{"formula": "cubic FeCr2Se4", "sg": "Fd-3m", "xc": "r²SCAN", "total magnetic moment per atom [μB per atom]": 0.3}
{"formula": "trigonal Pb2SbCl", "sg": "P3m1", "xc": "PET-MAD-S 1.6 (machine-learned potential)", "K_0 [GPa]": 26}
{"formula": "face-centered cubic palladium", "xc": "AM05", "atomic volume [Å³ per atom]": 15, "measured": "volume = 14.75 Å³/atom (diffraction)"}
{"formula": "tetragonal ScNbSn4", "sg": "I422", "xc": "PBEsol", "atomic volume [Å³ per atom]": 23}
{"formula": "tetragonal Na4BN2Cl", "sg": "P4/mmm", "xc": "PBEsol", "electron effective mass m* [mₑ]": 0.65}
{"formula": "GeSe", "case": "sheet, +1% biaxial strain in its plane", "xc": "HSEsol", "computed bandgap [eV]": 1.3}
{"formula": "LaYAl2O6", "sg": "R32", "case": "-1% biaxial strain in the (0001) plane", "xc": "SevenNet-0 (machine-learned potential)", "atomic volume [Å³ per atom]": 11}
{"formula": "CsBiF6", "sg": "R-3", "case": "+3.6% shear strain between [1-100] and [0001]", "xc": "HSE06@PBE", "computed bandgap [eV]": 5.1}
{"formula": "tetragonal Sr2Ti2Sb2OF2", "sg": "I4/mmm", "case": "+0.5% biaxial strain in the (001) plane", "xc": "RPBE", "DOS near E_F (about ±0.2 eV) [states/eV per atom]": 0.417, "strain energy [meV/atom]": 0.453, "mean in-plane stress (negative in compression) [GPa]": 0.703}
{"formula": "MgSb2O5", "sg": "Cmcm", "xc": "PBE", "remark": "doubtful: it includes the strain energy of another functional's geometry", "formation enthalpy [eV/atom]": -1.5}
{"formula": "MgAg2SiO4", "sg": "I-4", "xc": "MACE-MPA-0 (machine-learned potential)", "lowest zone-center optical phonon frequency (negative if imaginary) [cm^-1]": 21.73}
{"formula": "Ca5Mn4CO13", "sg": "Pm", "xc": "PBE+U", "lattice parameter a [Å]": 8.682, "b-axis length [Å]": 3.683, "c [Å]": 8.845, "β angle of the conventional unit cell [°]": 91.90}
{"formula": "orthorhombic Zr2MoRu3Si3", "sg": "Amm2", "case": "+1.5% biaxial strain in the (001) plane", "xc": "PET-OMAD-S (machine-learned potential)", "atomic volume [Å³ per atom]": 15}
{"formula": "Ge2SiC3", "sg": "Cm", "xc": "r²SCAN", "remark": "doubtful: it includes the strain energy of another functional's geometry", "formation enthalpy [eV/atom]": 0.5}
{"formula": "Nb2TiWO8", "sg": "Cm", "case": "at 6 GPa", "xc": "r²SCAN", "remark": "doubtful: the cells may differ in a second way, such as a distortion that only some of them made, so their differences needn't come from the stated change", "lattice parameter a [Å]": 12.32, "b-axis length [Å]": 3.965, "c [Å]": 6.298, "volumetric mass density [g/cc]": 6.168, "average distance from each atom to its closest neighbor [Å]": 1.904, "minimum distance from W to its nearest neighbors [Å]": 1.899}
{"formula": "LiInPCl", "sg": "R3m", "case": "at 2 GPa", "xc": "PBE+D3", "computed smallest direct gap [eV]": 1.519}
{"formula": "rhombohedral LiMn3Fe2O8", "sg": "R3m", "case": "at 6 GPa", "xc": "PBEsol", "atomic volume [Å³ per atom]": 9}
{"formula": "rhombohedral RbLaS2", "sg": "R-3m", "case": "+1% biaxial strain in the (0001) plane", "xc": "PBE", "lattice parameter a [Å]": 4.368, "c [Å]": 22.88, "volumetric mass density [g/cc]": 3.802, "average distance from each atom to its closest neighbor [Å]": 3.055, "minimum distance from La to its nearest neighbors [Å]": 2.932, "longest La bond length in the first coordination shell [Å]": 2.932, "measured": "unstrained RbLaS2 (R-3m): a = 4.296 Å (X-ray diffraction)"}
{"formula": "tetragonal Co3Pt2Ni3", "sg": "P-4m2", "case": "-0.8% biaxial strain in the (001) plane", "xc": "EAM (force field)", "strain energy [meV/atom]": 0.764, "mean in-plane stress (negative in compression) [GPa]": -1.359}
{"formula": "cubic lead titanate", "case": "at 4 GPa", "xc": "PET-MAD-S 1.6 (machine-learned potential)", "atomic volume [Å³ per atom]": 12, "measured": "PbTiO3 (P4mm) at ambient pressure: volume = 12.66 Å³/atom (90 K, diffraction)"}
{"formula": "tetragonal SrHfSb2Te2", "sg": "P4mm", "xc": "PBE", "formation enthalpy [eV/atom]": -0.7}
{"formula": "Cu2ZnTiS4", "sg": "I-42m", "xc": "vdW-DF-cx", "remark": "doubtful", "directional harmonic mean hole mass ⟨1/m_h*⟩⁻¹ [mₑ]": 2.902}
{"formula": "trigonal HfMoN2", "sg": "P3m1", "case": "-2.4% biaxial strain in the (0001) plane, other dimensions held", "xc": "PBEsol", "average distance from each atom to its closest neighbor [Å]": 2.176, "minimum distance from Mo to its nearest neighbors [Å]": 2.153, "longest Mo bond length in the first coordination shell [Å]": 2.162}
{"formula": "scheelite-type sodium perrhenate", "xc": "PBEsol+U", "electron effective mass m* [mₑ]": 2.92}
{"formula": "Mg2CdZnO4", "sg": "I4/mmm", "xc": "PBE", "directional harmonic mean hole mass ⟨1/m_h*⟩⁻¹ [mₑ]": 0.724, "ΔE relative to the P4mm ordered structure (29% unlike pairs) [meV/atom]": 14.11}
{"formula": "RhPd", "sg": "P4/mmm", "case": "-3.6% uniaxial strain along [110]", "xc": "MACE-MPA-0 (machine-learned potential)", "strain energy [meV/atom]": 7.717, "uniaxial normal stress (compression negative) [GPa]": -4.493}
{"formula": "orthorhombic TiNiSi", "sg": "Pnma", "case": "+2% biaxial strain in the (001) plane", "xc": "PBE", "longest Ni bond length in the first coordination shell [Å]": 2.971, "out-of-plane strain ε_⊥ for the (001) orientation [%]": -1.326}
{"formula": "tetragonal Hg5Se4Te", "sg": "I-4m2", "case": "-1% uniaxial strain along [001]", "xc": "r²SCAN", "strain energy [meV/atom]": 0.200, "uniaxial normal stress (compression negative) [GPa]": -0.193}
{"formula": "orthorhombic SiO2 (silica)", "sg": "Ama2", "case": "+2% biaxial strain in the (100) plane", "xc": "PBEsol", "total (electronic + ionic) dielectric constant": 4, "measured": "unstrained SiO2 (amorphous, silica glass): static permittivity = 3.8 (298 K)"}
{"formula": "trigonal Re2V2S7Te", "sg": "P3m1", "xc": "LDA", "remark": "doubtful: it includes the strain energy of another functional's geometry", "formation enthalpy [eV/atom]": -0.7}
{"formula": "rhombohedral ThPb", "sg": "R-3m", "xc": "PBEsol", "transverse sound velocity v_t of the polycrystalline aggregate [km/s]": 1.623, "Debye temperature (elastic) [K]": 175.4}
{"formula": "monoclinic InAlGa2S6", "sg": "Cm", "case": "-0.75% uniaxial strain along [010]", "xc": "HSE06@PBE", "computed bandgap [eV]": 2.5}